Calculations on monoclinic Al2 In2 S3 Se1 in C2/m (C2/m order with 40% unlike pairs) with MACE-MPA-0 (machine-learned potential) yield a formation energy from the elements of -0.8 eV/atom.
As measured, Pb2 Y1 (Cmcm) has a volume of 27.77 Å³/atom (diffraction). Calculations on tetragonal Pb2 Y1 in I41/amd with r2SCAN yield a V/N of 31 Å³ per atom.
Calculations on monoclinic C2H8FN4O4P in Cc (at 3 GPa) with r²SCAN+D3(BJ) (remark: without LO-TO splitting) yield a highest phonon wavenumber at q = 0 (without LO–TO splitting) of 3651 cm-1.
With PBEsol+D3(BJ), we obtain for orthorhombic Ba2 Lu2 O5 in Ima2 (-0.75% biaxial strain in the (100) plane) a calculated E_gap of 2.1 eV.
With r2SCAN, we obtain for tetragonal Ag4 Au1 Cu1 Nb2 Te8 in I-4m2 a theoretical density of 6.262 g/cm3, an average nearest-neighbour interatomic distance of 2.677 Å, a cell parameter a of 9.057 Å, a unit-cell parameter c of 12.27 Å and an average nearest-neighbor distance at the 4-coordinate Nb site of 2.695 Å.
With r2SCAN, we obtain for orthorhombic Al2 Co1 Ga1 in Cmcm a cell parameter a of 3.028 Å, a b of 9.174 Å, a unit-cell parameter c of 7.949 Å, a theoretical density of 5.493 g/cm3 and an average nearest-neighbour interatomic distance of 2.437 Å.
Calculations on NbTa5Mo6 in Immm (+3.6% shear strain between [001] and [010]) with SevenNet-0 (machine-learned potential) yield a strain-induced change in total energy of 2.654 meV atom⁻¹ and a shear stress of 1.416 GPa.
Calculations on tetragonal Ba2 Cd1 N2 in I4/mmm (+0.5% uniaxial strain along [110]) with PBEsol yield a calculated E_gap of 0.3 eV.
Calculations on blue gold (AuIn2) (+3.6% shear strain between [001] and [110]) with HSE06 (remark: doubtful: the k-mesh, or the interpolation on it, may be too coarse) yield a DOS within ~0.2 eV of EF of 0.306 states/eV per atom and a mean Fermi velocity ⟨vF⟩ of 13.41 10⁵ m/s.
Calculations on tetragonal Co1 Fe9 Mn1 Pt1 in I4/mmm (I4/mmm order with 100% unlike pairs) with MACE-MPA-0 (machine-learned potential) yield a V/N of 12 Å³ per atom.
Calculations on orthorhombic Bi1 O2 Sb1 Se1 in Cmmm (-0.75% biaxial strain in the (001) plane) with r2SCAN (remark: doubtful: the gap is so narrow that the bands may be crossed or inverted) yield a calculated direct band gap of 1.313 eV.
Calculations on C2H4N2S2 in P21/c (at 1 GPa) with r²SCAN+D3(BJ) yield a V/N of 11 Å³ per atom.
Calculations on monoclinic Ge3 Si1 Ti2 in C2 with PBEsol yield a formation energy from the elements of -0.5 eV/atom.
Calculations on triclinic C18H12P4 in P-1 with optB88-vdW (remark: doubtful) yield an orientationally averaged effective hole mass (harmonic average) of 2.022 m₀.
With PBEsol, we obtain for rhombohedral In3 O8 Sc1 Sr2 in R-3m a GH of 31.03 GPa, a Young's modulus (Voigt–Reuss–Hill average) of 86.07 GPa, an elastic stiffness coefficient c11 of 187.5 GPa, an elastic stiffness coefficient c12 of 110.2 GPa and an elastic stiffness coefficient c13 of 89.31 GPa.
With rev-vdW-DF2, we obtain for trigonal Bi4 Sb2 Se3 in P-3m1 a formation energy from the elements of -0.2 eV/atom.
Calculations on rhombohedral Cd4 Mg1 S3 Se2 in R3m with PET-OMAD-S (machine-learned potential) yield an elastic stiffness coefficient c44 of 12.03 GPa, a VRH Poisson's ratio of 0.377, a polycrystalline P-wave velocity of 3.975 km/s, a S-wave velocity of the polycrystalline material of 1.769 km/s and a ΘD (elastic) of 201.5 K.
Calculations on monoclinic As2 Ga3 In1 P2 in Cm with HSE06@PBE yield a calculated E_gap of 1.4 eV.
Calculations on L12 Pt3Ag (+0.75% uniaxial strain along [111]) with LDA yield a mean Fermi velocity ⟨vF⟩ of 4.171 10⁵ m/s.
Calculations on tetragonal Ge1 S2 in P41212 with r²SCAN-L yield an electron band mass of 0.69 m₀.
Calculations on BAs in P42/mnm with GFN1-xTB (tight binding) yield an orientationally averaged effective hole mass (harmonic average) of 0.283 m₀.
With r2SCAN, we obtain for Fr2AgCl6 in Fm-3m a DOS within ~0.2 eV of EF of 0.627 states/eV per atom.
With PBEsol, we obtain for Pd6Si in P4/mmm (at 6 GPa) a DOS within ~0.2 eV of EF of 0.597 states/eV per atom.
Calculations on cubic Ga1 Mn1 Pt2 in Fm-3m (on the lattice of Ni2MnGa) with TPSS yield a magnetic moment of 0.9 Bohr magnetons per atom.